Computed values

## cubic YWF6 (yttrium tungsten fluoride) (No. 225)
SevenNet-0 (machine-learned potential) results
remark: without LO-TO splitting
ω_max(Γ): 618 cm^-1

## cubic Ca3PBr3 (No. 221)
PBEsol+D3(BJ)-ATM results
atomic volume: 26.8 Å³ per atom

## tetragonal intermetallic Y6Pd2LiZn3 (No. 107), on the lattice of Y6Pd2LiAg3
r²SCAN results
remark: without LO-TO splitting
ω_max(Γ): 333 cm^-1

## corundum-type manganese(III) oxide (No. 167)
HSE results
total magnetic moment per atom: 1.60 μB per atom

## ε-tricobalt nitride, +1.5% uniaxial strain along [0001]
WC results
total magnetic moment per atom: 0.66 μB per atom

## tetragonal KLiSO4 (No. 82)
MACE-MPA-0 (machine-learned potential) results
remark: without LO-TO splitting
ω_max(Γ): 1056 cm^-1

## rhombohedral Ga2Sc3N5 (gallium scandium nitride) (No. 160)
r²SCAN results
hole effective mass (harmonic mean over directions): 0.799 m0

## β-sodium disulfide (No. 194)
PET-OMat-S (machine-learned potential) results
atomic volume: 22.6 Å³ per atom
experimental value: NaS (R-3m): volume 26.23 Å³/atom (diffraction)

## trigonal Cs2AgRhCl6 (cesium silver rhodium chloride) (No. 164)
r²SCAN results
remark: without LO-TO splitting
ω_max(Γ): 298 cm^-1

## Sr2CoAuP2 (P-6m2)
PET-OMat-S (machine-learned potential) results
formation energy per atom: -0.74 eV/atom

## hexagonal intermetallic Ti2AgCuAl2 (No. 187)
HSEsol+SOC results
calculated bandgap: 0.00 eV

## orthorhombic Bi4Te3S3 (No. 31), +1.5% shear strain between [010] and [100]
rVV10 results
remark: without LO-TO splitting
ω_max(Γ): 251 cm^-1

## rhombohedral cesium niobate (No. 160)
r²SCAN+D3(BJ)-ATM results
ε(0): 11.3

## orthorhombic ZnHgCd2Se3S (No. 25), -1.2% biaxial strain in the (001) plane
PET-MAD-S 1.6 (machine-learned potential) results
E_strained − E_unstrained: 1.218 meV atom⁻¹
mean in-plane stress (negative in compression): -0.627 GPa

## tetragonal dizirconium silicide (No. 140)
GGA-PBEsol results
bulk modulus B: 134 GPa

## H3OI (R3m), on the lattice of H3OBr
rVV10 results
remark: doubtful: it relaxed to a cell whose proportions differ from the given one's by over 8%
minimum optical phonon frequency ω_min at the Γ point (imaginary modes negative): 194.4 cm^-1